Simulation summary

| Formula | Symmetry | Case | Method | Remark | Theoretical band gap E$_{g}$ [eV] | experimental value |
|---|---|---|---|---|---|---|
| In$_{2}$BiSe | I4$_{1}$/amd, #141 | - | HSE | - | 0.00 | - |
| PbMg23Zn8S32 | P-42m | - | r²SCANh | - | 2.81 | - |
| HgZnSe$_{2}$ | P-4m2, #115 | - | G0W0 with spin-orbit coupling | - | 0.83 | - |
| PtSiSb | Pbca, #61 | - | HSE | - | 0.39 | - |
| La$_{36}$W$_{5}$MoO$_{72}$ | P-1, #2 | - | HSE | - | 3.79 | - |
| Nb$_{3}$Ni$_{2}$ | I4/mmm, #139 | - | r²SCAN | - | 0.00 | - |
| Sr$_{2}$HoBiO$_{6}$ | P2$_{1}$/c, #14 | - | HSE | 4f levels left out | 3.77 | - |
| Hg$_{2}$BeTe$_{3}$ | Cc, #9 | - | HSE | - | 1.16 | - |
| rutile tin(IV) oxide | - | - | r²SCAN+rVV10 | - | 1.78 | band gap 3.8 eV (rutile, powder, UV-vis-NIR diffuse reflectance) |
| cubic PbHfO3 | Pm-3m | - | r²SCAN | - | 2.91 | PbHfO3 (perovskite, Pbam): band gap 3.4 eV (optical measurement) |
| pyrite-type magnesium difluoride | - | - | HSE | - | 9.39 | MgF2 (P42/mnm): optical gap 11.8 eV (single crystal, approximate one-photon absorption edge) |
| Lu$_{7}$ScW$_{8}$O$_{32}$ | C2, #5 | - | r²SCAN+U | - | 1.50 | - |
| Zn$_{2}$SnSiAs$_{4}$ | I-4, #82 | - | HSEsol | - | 1.44 | - |
| Cu$_{3}$PSe$_{2}$S$_{2}$ | Pmn2$_{1}$, #31 | - | HSE | - | 1.79 | - |
| Bi$_{2}$SnSe$_{4}$ | R-3m, #166 | - | HSE | - | 0.90 | - |
| In24GaAl7N32 | P1 | - | r²SCANh | - | 1.34 | - |
| Zr$_{3}$TaN$_{2}$ | Cmcm, #63 | - | HSE | - | 0.00 | - |
| PrSc15Mo8O48 | Fmm2 | - | r²SCANh | 4f levels left out | 2.92 | - |
| wurtzite magnesium telluride | - | - | HSE | - | 3.31 | band gap 3.49 eV (β, wurtzite, direct) |
| TiNiSi-type ScRuSi | - | - | r²SCAN | - | 0.00 | band gap 0 eV (a metal, no gap) |
| thallic phosphate (TlPO$_{4}$) | Cmcm, #63 | - | HSE | - | 2.56 | - |
| alpha-dizirconium oxide phosphate | - | - | HSE | - | 6.05 | - |
| Cd$_{8}$Al$_{8}$Sb$_{8}$Te$_{7}$Se | P1, #1 | - | HSEsol | - | 1.79 | - |
| post-perovskite calcium metastannate | - | - | DD-r²SCANH with spin-orbit coupling | - | 5.53 | CaSnO3 (Pnma): band gap 4.4 eV (powder, diffuse reflectance) |
| Tb$_{2}$C$_{2}$Te | C2/c, #15 | - | HSE | 4f levels left out | 0.00 | - |
| BiP$_{5}$ | P-1, #2 | - | HSE | - | 0.22 | - |
| Cs2CaTe2 | Ibam | - | r²SCAN | - | 2.72 | - |
| Zn$_{3}$Al$_{2}$S$_{6}$ | R3, #146 | - | HSE | - | 3.71 | - |
| Ca2SnS4 | Cmmm | - | HSE | - | 2.06 | Ca2SnS4 (orthorhombic): band gap 2.32 eV |
| Ba$_{2}$HfS$_{4}$ | I4/mmm, #139 | start: r²SCAN | GW (G0W0 from r²SCAN) | - | 2.07 | - |
| Bi$_{4}$GeTe$_{7}$ | P-3m1, #164 | - | r²SCAN+D4 | without spin-orbit coupling | 0.86 | band gap 0.21 eV (powder, temperature dependence of resistivity in the intrinsic region) |
| Bi$_{3}$(TeO$_{6}$)(BO$_{3}$) | P6$_{3}$, #173 | - | DD-RSH-CAM with spin-orbit coupling | - | 4.43 | - |